Measurements on Mg2Pt (I4/mcm) find a formation enthalpy of -196 kJ/mol (at 298 K, by solution calorimetry). When Mg2Pt (space group C2/c) is calculated with PET-OMAD-S (machine-learned potential), the ΔE_f is -0.58 eV per atom.
We ran r2SCAN meta-GGA on Sn2Ba (space group Fd-3m) and found that its polarization-averaged intraband plasma energy is 3.826 eV and its orientation-averaged ρλ product is 27.99 10⁻¹⁶ Ω m².
We ran r2SCAN meta-GGA on Al3BP2As2 (space group Pmm2) and found that its mean atomic volume is 19.3 Å³/atom.
When MgSbS (space group Pmn21) is calculated with HSE06 hybrid DFT (remark: doubtful: it includes the strain energy of another functional's geometry), the ΔE_f is -0.63 eV per atom.
We ran vdW-DF3-opt1 on GaInHf4 (space group C2/m) and found that its mean atomic volume is 20.2 Å³/atom.
When Zn2CdMg2O5 (space group R-3m) (+0.75% uniaxial strain along [1-100]) is calculated with GGA-PBEsol, the frequency of the lowest Γ-point optical mode (negative values denote imaginary frequencies) is 71.97 cm-1.
We ran GGA-PBEsol on Ag2InGaGeO6 (space group C2) (remark: doubtful) and found that its direction-averaged optical dielectric constant is 4.557 and its direction-averaged n(0) is 2.135.
When B2PAs (space group P-4m2) (-3.6% uniaxial strain along [100], other dimensions held) is calculated with r2SCAN meta-GGA, the mean nearest-neighbour distance is 1.968 Å, the shortest B–neighbor distance in the first coordination shell is 1.941 Å and the maximum first-shell bond length around boron is 2.043 Å.
When SrHgIn2Ge (space group I4mm) is calculated with MS2 (remark: doubtful), the D(E) averaged from about 0.2 eV below to about 0.2 eV above E_F is 0.319 states/eV per atom.
When NbPd2 (space group Immm) (-3% biaxial strain in the (100) plane, other dimensions held) is calculated with GGA-PBEsol (remark: without LO-TO splitting), the highest phonon wavenumber at q = 0 (without LO–TO splitting) is 234 cm-1.
We ran DFT-LDA on SeTe2 (space group P1) (+1% biaxial strain in the (001) plane, other dimensions held) and found that its frequency of the lowest Γ-point optical mode (negative values denote imaginary frequencies) is 52.01 cm-1.
We ran GGA-PBEsol on Ru3V5 (space group Cmmm) and found that its D(E) averaged from about 0.4 eV below to about 0.4 eV above E_F is 0.940 states/eV per atom.
We ran GGA-PBEsol on Na3SbS2Se2 (space group Fmm2) and found that its mean atomic volume is 24.2 Å³/atom.
When Ir7Ti (space group Fm-3m) (-1% biaxial strain in the (001) plane) is calculated with GGA-PBEsol, the D(E) averaged from about 0.2 eV below to about 0.2 eV above E_F is 0.603 states/eV per atom, the ΔE vs. the undeformed cell is 5.871 meV/atom and the mean in-plane stress (negative in compression) is -6.798 GPa.
We ran HSE06 hybrid DFT on BaSnF4 (space group P4/mmm) and found that its electron effective mass is 0.52 m_e.
We ran GGA-PBEsol on Li2HfN2 (space group P-3m1) and found that its mean atomic volume is 9.7 Å³/atom.
When AuRb4Cl3 (space group Pm-3m) is calculated with EV93, the direction-averaged hole mass m_h (harmonic mean) is 1.168 m_e.
When TaWRu6 (space group P4/mmm) is calculated with r2SCAN meta-GGA, the electrical resistivity at 300 K is 13.5 micro-ohm cm.
We ran revM06 on YLi2RbCl6 (space group R-3) and found that its calculated smallest valence-to-conduction band gap at the same k-point is 8.275 eV.
When AuMnSc2C (space group P4/mmm) (at 6 GPa) is calculated with AM05 (remark: not the ground state), the calculated band-gap energy is 0.00 eV.
Experiment gives AlAgS2 (I-42d) a band gap of 3.13 eV (single crystal, room-temperature gap). We ran HSE06 hybrid DFT on AlAgS2 (space group P3m1) and found that its calculated smallest valence-to-conduction band gap at the same k-point is 2.949 eV.
When In2Tl3Cl2Br3 (space group Cm) (-1.2% biaxial strain in the (001) plane) is calculated with GGA-PBEsol, the mean atomic volume is 33.1 Å³/atom.
We ran r2SCAN meta-GGA on MnSeF (space group P3m1) (+0.75% shear strain between [11-20] and [1-100]) and found that its D(E) averaged from about 0.2 eV below to about 0.2 eV above E_F is 0.325 states/eV per atom, its mean Fermi velocity ⟨v_F⟩ is 3.196 10⁵ m/s, its spin polarisation in the vicinity of the Fermi level is 99.99 % and its maximum atom-resolved spin moment is 3.987 μ_B.
When Sc2AgRbS4 (space group P-6m2) is calculated with GGA-PBEsol, the static dielectric constant ε_0 is 21.5.